Simulation summary

We ran r2SCAN on Ga2GeTe4 (space group C2/m) (remark: doubtful: this method may have relaxed the cell to another structure than the given one; without LO-TO splitting) and found that its top zone-centre optical mode is 241 cm-1. When SnGe5 (space group Imm2) is calculated with LDA (remark: without LO-TO splitting), the top zone-centre optical mode is 285 cm-1. When CdCo3O4 (space group P-4m2) is calculated with HSE06 (remark: not the ground state; without LO-TO splitting), the top zone-centre optical mode is 542 cm-1. When Ta3Nb4 (space group I4/mmm) (-1.6% biaxial strain in the (001) plane) is calculated with PET-OMAD-S (machine-learned potential) (remark: without LO-TO splitting), the top zone-centre optical mode is 201 cm-1. When HgSnN2 (space group I-42d) (cell parameters taken from CdSnN2) is calculated with optB88-vdW (remark: without LO-TO splitting), the top zone-centre optical mode is 630 cm-1. We ran PET-OMat-S (machine-learned potential) on Ga3SbNAs3 (space group Pmm2) (remark: without LO-TO splitting) and found that its top zone-centre optical mode is 399 cm-1. We ran r2SCAN on NaBiTe2 (space group R-3m) (remark: without LO-TO splitting) and found that its top zone-centre optical mode is 143 cm-1. As measured, unstrained V2O5 (Pmmn) has a highest zone-centre phonon of 992 cm⁻¹ (Raman spectroscopy). When V2O5 (space group P-1) (+1% axial strain in the [100] direction) is calculated with PET-OMat-S+D3(BJ) (machine-learned potential) (remark: without LO-TO splitting), the top zone-centre optical mode is 983 cm-1. When Zn2Al2Se5 (space group P-3m1) is calculated with rVV10 (remark: without LO-TO splitting), the top zone-centre optical mode is 440 cm-1. When PdAg2Sn4 (space group R-3m) is calculated with SevenNet-0 (machine-learned potential) (remark: without LO-TO splitting), the top zone-centre optical mode is 143 cm-1. When 3R-ScCuO2 (+1% biaxial strain parallel to (11-20)) is calculated with MACE-MPA-0 (machine-learned potential) (remark: without LO-TO splitting), the top zone-centre optical mode is 629 cm-1. We ran MEAM (force field) on Co2Fe3 (space group C2/m) (+2.4% biaxial strain in the (001) plane, other dimensions held) (remark: without LO-TO splitting) and found that its top zone-centre optical mode is 260 cm-1. When RuPd3 (space group Pm-3m) is calculated with PBEsol (remark: without LO-TO splitting), the top zone-centre optical mode is 227 cm-1. When CdZrAg (space group P63/mmc) is calculated with PET-MAD-S 1.6 (machine-learned potential) (remark: without LO-TO splitting), the top zone-centre optical mode is 204 cm-1. When MgCdHg3S5 (space group R3m) (ε_biax = -4.5% in the (10-10) plane, all other strains zero) is calculated with r2SCAN (remark: without LO-TO splitting), the top zone-centre optical mode is 403 cm-1. When Ga2S2Te (space group Cc) (+1.5% axial strain in the [100] direction) is calculated with PBEsol (remark: without LO-TO splitting), the top zone-centre optical mode is 375 cm-1.